First-principles data

[HSE12] Sr2Ir4GeSb3 [P-4m2], neutral Ge(Ir) defect (site 3 of 3), 30-atom host supercell: near-Fermi-level density of states (DOS, window half-width ≈ 0.4 eV) = 0.325 states/eV per atom
[DFT-r2SCAN] Ba4Sb3 [I-43d], neutral Sb(i) defect, 28-atom host supercell: near-Fermi-level density of states (DOS, window half-width ≈ 0.4 eV) = 0.460 states/eV per atom
[r²SCAN+SOC] GeSiCSn [Pm]: near-Fermi-level density of states (DOS, window half-width ≈ 0.4 eV) = 0.135 states/eV per atom
[DFT-PBEsol] FePt3 [P63/mmc]: near-Fermi-level density of states (DOS, window half-width ≈ 0.4 eV) = 1.026 states/eV per atom, largest on-site spin moment = 3.193 Bohr magnetons [measured: FePt3 (Pm-3m): ordered moment 3.3 μB (for Fe, neutron diffraction)]
[r²SCAN+SOC] YAu8Al4 [C2/m], neutral C(i) defect, 26-atom host supercell: near-Fermi-level density of states (DOS, window half-width ≈ 0.4 eV) = 0.294 states/eV per atom
[r²SCAN+D3(BJ)-ATM] Ta5Nb3C4 [Cm], neutral C vacancy (next to 3 Nb and 3 Ta), 36-atom cell: near-Fermi-level density of states (DOS, window half-width ≈ 0.4 eV) = 0.380 states/eV per atom
[r²SCAN-L] PtCu2Al2 [P3m1], neutral v(Pt) defect, 30-atom host supercell: near-Fermi-level density of states (DOS, window half-width ≈ 0.4 eV) = 0.363 states/eV per atom
[DFT-HSE06] Zr6PdSn2 [P31m], Bi substituting for Sn, 1 in 6: near-Fermi-level density of states (DOS, window half-width ≈ 0.4 eV) = 0.664 states/eV per atom
[optB88-vdW] Sr5As3 [P6_3/mcm], Zr(Sr) defect (14-fold site), 1 in every 30 substituted: near-Fermi-level density of states (DOS, window half-width ≈ 0.4 eV) = 0.353 states/eV per atom
[DFT-r2SCAN] Pt2PdAl [P4/mbm], Zn substituting for Al, 1 in 8: near-Fermi-level density of states (DOS, window half-width ≈ 0.4 eV) = 0.533 states/eV per atom
[r²SCAN+SOC] Ba4PdZn3 [Pmm2], In(Zn) defect (site 3 of 3), 1 in every 12 substituted: near-Fermi-level density of states (DOS, window half-width ≈ 0.4 eV) = 0.826 states/eV per atom
[HISS] Ca2Ag5Zn5 [Pmmm]: near-Fermi-level density of states (DOS, window half-width ≈ 0.4 eV) = 0.359 states/eV per atom
[TM] Al5Se8 [F-43m]: near-Fermi-level density of states (DOS, window half-width ≈ 0.4 eV) = 0.451 states/eV per atom
[MS1] BaAgVTe3 [P2_1/m]: near-Fermi-level density of states (DOS, window half-width ≈ 0.4 eV) = 0.222 states/eV per atom, spin polarization ratio near the Fermi energy = 78.15 %, largest on-site spin moment = 2.071 Bohr magnetons
[DFT-r2SCAN] YB2C2 [P4/mbm]: near-Fermi-level density of states (DOS, window half-width ≈ 0.4 eV) = 0.167 states/eV per atom
[HSEsol] Rh8Al [I4/mmm], neutral v(Rh) defect (next to 1 Al and 11 Rh), 27-atom host supercell: near-Fermi-level density of states (DOS, window half-width ≈ 0.4 eV) = 1.000 states/eV per atom